Calculated properties

KF (space group Fm-3m)
functional: rVV10
K0: 37 GPa
experimental value: bulk modulus 34.2 GPa (4.2 K)

B4C (space group Cm)
functional: hybrid DFT (HSE06)
atomic volume: 7 Å^3/atom

Pt2Al3 (space group P-3m1)
functional: r2SCANh
enthalpy of formation: -1.2 eV per atom
experimental value: formation enthalpy -475 kJ/mol (quoted from the de Boer and Pretorius compilations)

Na3Sn2ClF6 (space group R-3c)
functional: RPBE
atomic volume: 21 Å^3/atom

BiCuOSe (space group P4/nmm)
functional: rVV10
lattice parameter a: 3.982 Å
unit cell dimension c: 9.209 Å
experimental value: a = 3.928, c = 8.931 Å (tetragonal layered, LaFeAsO-type, 298 K, powder XRD)

KAg2SbS3 (space group P-1), on the r2SCAN structure
functional: HSE06 with spin-orbit coupling
calculated energy gap: 2.6 eV

BaY2CuO5 (space group Pnma)
functional: r2SCAN+D4
lattice parameter a: 12.133 Å
length of lattice vector b: 5.649 Å
unit cell dimension c: 7.132 Å
experimental value: a = 12.175, b = 5.659, c = 7.129 Å (293 K, diffraction, on the paper's own axes)

AlSb
functional: AM05
elastic stiffness coefficient c33: 80.5 GPa
elastic stiffness coefficient c44: 37.8 GPa
elastic stiffness coefficient c66: 37.8 GPa
experimental value: C44 41.6 GPa (300 K)

C15 YFe2 (space group Fd-3m)
functional: r2SCAN+D4
lattice parameter a: 7.337 Å
experimental value: a = 7.37 Å (C15)

Ba2BiInSe5 (space group Cmc21)
functional: revPBE
atomic volume: 33 Å^3/atom
experimental value: volume 30.29 Å³/atom (293 K, diffraction)

inverse spinel NiFe2O4 (space group Imma), on the r2SCAN+U structure
functional: r2SCAN0
calculated energy gap: 4.1 eV

Hf2Au (space group I4/mmm)
functional: r2SCAN+rVV10
lattice parameter a: 3.215 Å
unit cell dimension c: 11.638 Å
experimental value: a = 3.231, c = 11.606 Å (C11b)

cubic CoSe2 (space group Pa-3)
functional: revTPSS
atomic volume: 16 Å^3/atom
experimental value: volume 16.76 Å³/atom (diffraction)

celestine (SrSO4) (space group Pnma)
functional: RPBE
atomic volume: 14 Å^3/atom
experimental value: volume 12.83 Å³/atom (diffraction)

karrooite (MgTi2O5)
functional: PBE0
atomic volume: 11 Å^3/atom
experimental value: volume 11.37 Å³/atom (diffraction)

Tl2SnS3 (space group C2/m)
functional: RPBE
enthalpy of formation: -0.4 eV per atom

Pb2NbO2(SeO3)2Cl (space group P21), on the r2SCAN structure
functional: HISS
calculated minimum direct energy gap: 4.34 eV

GdScO3 (space group Pnma)
functional: B3LYP
remark: of the electrons alone, at long wavelengths
refractive index: 2.05
linear birefringence: 0.0506
experimental value: GdScO3 (Pnma): refractive index 2.17 (film, ellipsometry at 400 nm)

Ba3V4O13 (space group C2/c)
functional: B3LYP
remark: it relaxed far from the starting structure
lattice parameter a: 15.943 Å
length of lattice vector b: 9.106 Å
unit cell dimension c: 10.415 Å
lattice parameter β: 109.97 °
experimental value: a = 16.107, b = 8.949, c = 10.171 Å (powder XRD, on the paper's own axes)

NaSi3BO8 (space group P-1)
functional: HSE06+D3
enthalpy of formation: -2.8 eV per atom

MoBr3 (space group Pmmn)
functional: revPBE+D3
remark: in its own antiferromagnetic order
net spin moment: 0.0 Bohr magnetons per atom

rock salt CsF
functional: r2SCAN-L
lattice parameter a: 5.999 Å
experimental value: a = 6.01 Å (rock-salt, 298 K)

Tl2Hg3S4 (space group C2/c)
functional: BEEF-vdW
remark: it relaxed far from the starting structure
atomic volume: 31 Å^3/atom
experimental value: volume 25.07 Å³/atom (293 K, diffraction)

Sm2Ti2O5S2 (space group I4/mmm)
functional: optB86b-vdW
atomic volume: 15 Å^3/atom
experimental value: volume 15.22 Å³/atom (diffraction)